DFT results

Compound & Space group & Case & Theory & Remark & Result & measured \\
\hline
Sr2GeO4 & Ama2 & - & r²SCAN & - & effective mass of electrons 0.41 mₑ & - \\
In4C2SSe & I-4 & - & GGA-PBEsol & - & elastic constant C13 68.85 GPa; elastic constant C33 110.1 GPa; elastic constant C44 51.81 GPa; νH 0.309; aggregate compressional wave velocity VP 4.749 km/s; shear sound speed (polycrystalline) 2.495 km/s & - \\
chromium nickel telluride (CrNi3Te4) & R3m & parallel spins & HSE & - & highest spin magnetic moment among all atomic sites 3.052 μ_B & - \\
Hf3ZrSb2As2 & P-3m1 & - & HSE & - & calculated VBM–CBM gap 0.00 eV & - \\
strontium zinc silicide (Sr3Zn4Si2) & C2/m & at p = 6 GPa & GGA-PBEsol & - & cell volume per atom 20.8 Å³ per atom & - \\
VCoSb & F-43m & spins tetrahedral & r²SCAN & - & magnetic moment 0.00 μB/atom & VCoSb (C1b, F-43m): saturation moment per atom 0.06 μB (annealed at 850 C, weak itinerant ferromagnet, static magnetization) \\
Ru-Ni-Cu compound Ru2NiCu5 & P3m1 & - & PET-OMat-S (machine-learned potential) & - & elastic constant C44 54.70 GPa; νH 0.325; aggregate compressional wave velocity VP 5.258 km/s; shear sound speed (polycrystalline) 2.678 km/s; θD from the mean sound velocity 386.2 K & - \\
Sr2Ta2O7 & Cmc21 & - & SevenNet-l3i5 (machine-learned potential) & doubtful & cell volume per atom 14.4 Å³ per atom & volume 13.84 Å³/atom (diffraction) \\